Y5Al3C4 (P4/mbm): theory against experiment

Lattice constant a. Calculations give 10.9 Å with DFT (r2SCAN). Measurements give 10.844 Å (single crystal, single-crystal diffraction).

Lattice constant c. Calculations give 3.513 Å with DFT (r2SCAN). Measurements give 3.523 Å (single crystal, single-crystal diffraction).